Crystal & Symmetry & System & Method & Remark & WF [eV] & observed \\
\hline
GeSiC(11$\bar{2}$0) & P3m1 & 6.6 Å thick film & GGA-PBEsol & - & 4.5 & - \\
Pd$_{7}$Se$_{2}$(010) & P2$_{1}$/c & 8.0 Å thick film & r²SCAN & - & 5.0 & - \\
PtNi(10$\bar{1}$0) & R$\bar{3}$m & 5.4 Å thick film & GGA-PBEsol & - & 5.2 & - \\
NiCoRuGe$_{6}$(110) & Imm2 & 9.8 Å thick film & GGA-PBEsol & - & 4.8 & - \\
GaNi$_{2}$Sb(100) & Pmn2$_{1}$ & 5.5 Å thick film & GGA-PBE & - & 4.7 & - \\
TaNbCN & R3m & (11-20) surface, 6.3 Å film & GGA-PBE & - & 3.9 & - \\
CoLuTeSe(11$\bar{2}$0) & P3m1 & 3.7 Å thick film & revPBE & - & 4.0 & - \\
hcp Mg(0001) & - & 7.7 Å thick film & DFT-LDA & - & 3.9 & work function 3.84 eV (hcp, (0001) face) \\
NiPdGe$_{2}$(100) & Pmn2$_{1}$ & 7.1 Å thick film & r²SCAN & - & 4.6 & - \\
MnCrAs$_{2}$ & - & (010)-oriented film, thickness ≈ 12 Å, indices referred to the ordered cell, Mo substituted for the outermost Cr & GGA-PBE & - & 3.6 & - \\
InNi$_{2}$La$_{2}$(101) & P4/mbm & 3.5 Å thick film & GGA-PBE & - & 2.5 & - \\
Ru$_{2}$YSi$_{2}$(100) & I4/mmm & 8.3 Å thick film & GGA-PBE & - & 4.4 & - \\
Al$_{4}$Ni$_{3}$(001) & C2/m & 9.1 Å thick film & DFT-LDA & - & 4.4 & - \\
Co$_{2}$W$_{2}$BP(010) & Pmn2$_{1}$ & 17.5 Å thick film & GGA-PBE & - & 4.8 & - \\
Cu1 Fe1 O3 Sr1 (0 1 0) & Amm2, #38 & d$_{slab}$ = 3.9 Å & GGA-PBE & - & 3.9 & - \\
PtCoOSe & R3m & (11-20) surface, 9.4 Å film & revPBE & - & 4.6 & - \\
Te & P3121 & (0001) surface, 4.0 Å film & SCAN & - & 4.1 & Te (hexagonal, P3121): work function 4.95 eV \\
ordered W$_{0.5}$Mo$_{0.5}$Si$_{2}$(100) & C2/m & 7.8 Å thick film & AM05 & - & 4.4 & - \\
HfTe$_{2}$ & P6$_{3}$mc & ultrathin sheet, 2-layer stack & vdW-DF-C09 & - & 4.8 & - \\
Bi$_{2}$Te$_{3}$ & - & $\mathrm{P_{Te}}$ defect (6-fold site) in a sheet, 1/21 substitution & optB86b-vdW & - & 5.5 & - \\
orthorhombic Cu$_{2}$GeSe$_{3}$(100) & Imm2 & 7.9 Å thick film & r²SCAN & - & 5.1 & - \\
ordered Hf$_{0.5}$Zr$_{0.5}$N(11$\bar{2}$0) & P$\bar{6}$m2 & 6.3 Å thick film & GGA-PBE & - & 3.8 & - \\
diamond cubic Sn(110) & - & 18.8 Å thick hydrogen-passivated film & GGA-PBE & doubtful & 4.5 & - \\
ordered TaS$_{0.5}$Se$_{1.5}$ & R3m & ultrathin sheet, 2-layer stack & PBE+D3(BJ) & - & 5.5 & - \\